MnTiN2 (I-42d), (112) surface / r²SCAN (remark: may be polar) / surface energy σ 2.00 J m⁻²
monoclinic Ti3Cu2O8 (C2/m) / Boltzmann equation in r2SCAN+U / proportion of κ_lat due to intermode phonon tunnelling at room temperature (Boltzmann transport, r²SCAN+U) 18.47 % / mean relative phonon linewidth at room temperature (r2SCAN+U) 5.3 %
cubic Be4Cu3Rh (Im-3m) / r²SCAN / mean atomic volume 9.9 Å^3/atom
monoclinic V2O5 (Cc) / HSE / theoretical direct band gap 3.15 eV [measured: V2O5 (Pmmn): smallest direct gap = 2.3 eV (powder, diffuse reflectance)]
SrGa2TiN4 (P3121) / r²SCAN / static dielectric constant κ 13.2
tetragonal Mn4Li3As4 (P-42m) / r²SCAN / net spin moment 0.00 μB per atom
tetragonal Mg5SiSb(001) slab (P4/mmm) / r²SCAN / surface energy σ 0.26 J m⁻²
orthorhombic Gd2Ba6Te3O18 (Immm) / r²SCAN / crystal density 6.65 g/cc / energy above the convex hull of competing phases -50 meV atom⁻¹ / E_coh per atom 5.31 eV atom⁻¹
monoclinic Ga4In6Sc2Bi4O21 (Cm) / r²SCAN / energy above the convex hull of competing phases 98 meV atom⁻¹ / E_coh per atom 4.69 eV atom⁻¹
orthorhombic Re2WZr6(021) slab (Cmcm) / r²SCAN / surface energy σ 1.84 J m⁻²
monoclinic MoV2Bi2Cs2O12(110) slab (Cc) / r²SCAN / surface energy σ 0.33 J m⁻²
rhombohedral ordered MgSe0.2S0.8 (R3m) / HSE / net spin moment 0.00 μB per atom
rhombohedral Ti3O(11-26) slab (R-3c) / r²SCAN / vacuum work function 3.31 eV
monoclinic AlY2Te2Cl5 (C2/m) / r²SCAN / crystal density 3.18 g/cc / energy above the convex hull of competing phases 12 meV atom⁻¹ / E_coh per atom 4.31 eV atom⁻¹
LiBi3S5 (C2/m) / r2SCAN+rVV10 / crystal density 6.13 g/cc / energy above the convex hull of competing phases -2 meV atom⁻¹ / E_coh per atom 3.38 eV atom⁻¹
Cs2NaBi (P63/mmc), temperature: 300 / Boltzmann equation in PET-MAD, on a structure that the potential relaxed and DFT didn't / off-diagonal fraction κOD/κL at room temperature (phonon Boltzmann transport, MLFF) 4.55 % / relative contribution of four-phonon processes to the scattering of heat-carrying modes at room temperature, from the Boltzmann transport equation with a machine-learned potential 23.9 % / phonon mean free path at 50% cumulative lattice thermal conductivity at room temperature (BTE, machine-learning potential) 13.6 nm / κL along a at room temperature (MLIP, BTE) 0.87 W/(m K) / MLIP-based phonon thermal conductivity in the b direction at room temperature from Boltzmann transport theory 0.87 W/(m K) / lattice thermal conductivity along the c axis at room temperature (BTE, MLIP) 0.78 W/(m K)